Computed values

| crystal | space group | theory | mean atomic volume [Å3/atom] | lab value |
|---|---|---|---|---|
| Ra<sub>2</sub>SrTi<sub>2</sub>O<sub>7</sub> | I4/mmm, No. 139 | r²SCAN | 14 | - |
| Ba<sub>2</sub>BeSiO<sub>2</sub>N<sub>2</sub> | C2, No. 5 | r2SCAN+rVV10 | 14 | - |
| NiCo3Te8 | P2/m | r²SCAN | 23 | - |
| YSiBO<sub>5</sub> | P3<sub>1</sub>21, No. 152 | r²SCAN | 10 | - |
| Sc2Ti2N5H | C2 | HSE06 | 10 | - |
| K<sub>2</sub>CuVTe<sub>4</sub> | Fddd, No. 70 | r2SCAN+rVV10 | 33 | - |
| ZrFeAl | Imma, No. 74 | r²SCAN | 16 | - |
| Sc<sub>2</sub>Nb<sub>2</sub>C<sub>3</sub> | R-3m, No. 166 | r²SCAN | 14 | - |
| NaGdTi16Ge14O48 | P1 | r2SCAN+U+rVV10 | 13 | - |
| apatite-type Sr<sub>5</sub>(AsO<sub>4</sub>)<sub>3</sub>F | - | r²SCAN | 15 | volume 15.22 Å³/atom (294 K, diffraction) |
| Si<sub>9</sub>O<sub>2</sub>N<sub>6</sub> | P2<sub>1</sub>, No. 4 | r²SCAN | 14 | - |
| MgGeO3 | C2/m | GGA-PBEsol | 11 | MgGeO3 (C2/c): volume 10.88 Å³/atom (293 K, diffraction) |
| Eu<sub>4</sub>MgC<sub>3</sub>P<sub>2</sub> | C2, No. 5 | r²SCAN | 20 | - |
| Cu<sub>3</sub>PSe<sub>2</sub>S<sub>2</sub> | Pmn2<sub>1</sub>, No. 31 | r²SCAN | 19 | - |
| Tl<sub>9</sub>GaTi<sub>3</sub>O<sub>12</sub> | Pm, No. 6 | r²SCAN | 19 | - |
| ordered CaSe<sub>0.5</sub>S<sub>0.5</sub> | R-3m, No. 166 | r2SCAN+rVV10 | 24 | - |